DFT results

When orthorhombic RbSb (P2_12_12_1) (geometry optimized at the r²SCAN+rVV10 level) is calculated with r2SCANh, the calculated smallest valence-to-conduction band separation at the same k-point is 1.27 eV. As measured, it has a band gap of 0.88 eV.
When B-type samarium oxide (at the r2SCAN geometry) is calculated with DD-RSH-CAM (remark: 4f levels left out), the calculated smallest valence-to-conduction band separation at the same k-point is 6.63 eV. When Sm2O3 (B-form, C2/m) is measured, the optical gap is 5.04 eV (film, 298 K, UV absorption edge).
When triclinic BaPdI4O12 (P1) is calculated with HSE06+D3, the calculated smallest valence-to-conduction band separation at the same k-point is 4.02 eV. As measured, it has a band gap of 1.97 eV (UV-vis diffuse reflectance).
We ran r2SCAN meta-GGA on monoclinic SnBa2CsS4Cl (P2_1/c) and found that its calculated smallest valence-to-conduction band separation at the same k-point is 3.11 eV.
We ran an optimally tuned hybrid with spin-orbit coupling on vacancy-ordered double perovskite Rb2SnBr6 (Fm-3m) (on the r2SCAN+rVV10 structure) and found that its calculated smallest valence-to-conduction band separation at the same k-point is 3.51 eV.
When tetragonal thallium selenoiodide (Tl6SeI4) (P4/mnc) is calculated with HSE06 hybrid DFT, the calculated smallest valence-to-conduction band separation at the same k-point is 2.28 eV. In the lab, it shows a band gap of 1.86 eV (tetragonal, direct).
We ran LAK on ferberite (FeWO4) (P2/c) (on the r2SCAN+U structure) and found that its calculated smallest valence-to-conduction band separation at the same k-point is 0.55 eV.
We ran HSE06, corrected for spin-orbit coupling on ZnWO4 (P2/c) and found that its calculated smallest valence-to-conduction band separation at the same k-point is 4.55 eV.